DFT results

formula  space group  system  functional  remark  result  experiment
YAlO3  R-3c  -  DFT-PBE  -  energy relative to the I4/mcm structure -24.29 meV/atom  -
cubic perovskite CsPbBr₃  -  -2.4% uniaxial strain parallel to [110]  DFT-PBE  -  hole mass (harmonic mean over directions) 0.178 m_e; energy relative to the unstrained cell 1.149 meV/atom; uniaxial stress, positive in tension -0.352 GPa  unstrained CsPbBr3 (Pnma): hole mass 0.24 m_e (single crystal, angle-resolved photoelectron spectroscopy)
ordered In₁.₅Ga₁.₅N₂As  P3m1, trigonal  -  DFT-PBEsol  -  density of states within about 0.4 eV of the Fermi level 0.080 states/eV per atom  -
hexagonal CdTe  -  at a pressure of 0.5 GPa  PET-OMat-S+D3(BJ) (machine-learned potential)  -  lowest optical phonon at the zone centre (negative if imaginary) 22.56 cm⁻¹  -
ordered GaP₀.₂As₀.₈  Cm, monoclinic  -  DFT-PBEsol  -  formation energy -0.33 eV/atom  -
AlTaO4  P-4m2  at 4.5 GPa  CHGNet 0.3.0 (machine-learned potential)  -  volume 9.9 Å³/atom  AlTaO4 (C2/m) at ambient pressure: volume 11.73 Å³/atom (diffraction)
Sc₄TiN₄P  Cm, monoclinic  -1.5% biaxial strain parallel to (100)  DFT-PBEsol  -  longest distance from Sc to its first shell of neighbours 2.500 Å; strain normal to the (100) plane 0.676 %  -
ZrSiO4  Cmmm  -  DFT-PBE  -  lowest optical phonon at the zone centre (negative if imaginary) 144.4 cm⁻¹; mean electronic relative permittivity 4.570  ZrSiO4 (phase not stated): electronic permittivity 3.8 (refractive index squared)
CuHgSBr  Pmma, orthorhombic  +1% biaxial strain parallel to (100)  DFT-PBE  -  mean electron effective mass 0.28 m_e  -
TaAl5  R-3c  +0.75% uniaxial strain along [0001]  DFT-PBEsol  doubtful  energy relative to the unstrained cell 0.731 meV/atom  -
CrIr₃  Pm3̄m, cubic  -  DFT-PBEsol  -  volume 13.5 Å³/atom  -
ordered Mg₀.₅Zn₀.₅O  R3̄m, rhombohedral  -  rSCAN  -  formation energy -2.31 eV/atom  -
Fe₆PtNi  P4/mmm, tetragonal  -  WC  -  net magnetic moment 2.08 μB/atom  -
Pd₃Ge  Pm3̄m, cubic  -  DFT-PBE  -  lattice constant a 3.932 Å; density 10.71 g/cm³; mean distance to the nearest neighbour 2.780 Å  -
PbZn4S5  R3m  -  SevenNet-0 (machine-learned potential)  -  volume 22.4 Å³/atom  -
SnZrS4  P-3m1  -  DFT (LDA)  -  hole mass (harmonic mean over directions) 0.644 m_e  -